Crystal  Symmetry  Method  Bulk modulus [GPa]  measured
ZnAl2O4 spinel  Fd-3m  DFT (LDA)  218  bulk modulus = 201.7 GPa
cubic BAs  F-43m  rev-vdW-DF2  133  bulk modulus = 148 GPa (zinc blende)
hP12-WB2  P63/mmc  r2SCAN0  358  bulk modulus = 349 GPa (powder, ultrasonic)
alpha-BiB3O6  C2  HSEsol, Reuss's bound, as under hydrostatic pressure  26  bulk modulus = 38 GPa (high-pressure powder XRD)
siderite (CFeO3)  #167  PBEsol, Reuss's bound at 300 K, on the crystal relaxed again in that  110  bulk modulus = 117 GPa (calcite structure, powder, 300 K, high-pressure XRD)
AlNTi2 MAX phase  -  PET-MAD, Reuss's bound at 300 K, on a structure that the potential relaxed and DFT didn't  138  bulk modulus = 176.3 GPa (ultrasonic pulse echo)
Be3Mn4Si3O12S  P-43n  r2SCAN+rVV10  125  bulk modulus = 111 GPa (helvite, single crystal, single-crystal compression)
3C-Ag  -  r2SCAN0  94  bulk modulus = 100 GPa (fcc)